First-principles data

Within r²SCAN, USb2 (space group P4/nmm) is found to have a N(E) within ~0.4 eV of E_F of 0.880 states/eV per atom and a largest on-site spin moment of 2.119 μ_B. Measurements on it find an ordered moment of 1.9 μB (for U, at a low temperature, by neutron diffraction, on a single crystal). BiLaTe(1 0 0) surface (space group Pnma) (16.0 Å thick film) was studied in GGA-PBEsol, where its computed bandgap equals 0.00 eV. Within N12, Hg8SeTe7 (space group P-42m) is found to have a bulk modulus B_0 of 38 GPa. As incorporated on the Sb sublattice (next to 3 Al and 1 Ga) in Al3GaSb4 (space group Pmm2) (site fraction 1/16) was studied in r²SCAN, where its substitutional energy equals -0.47 eV.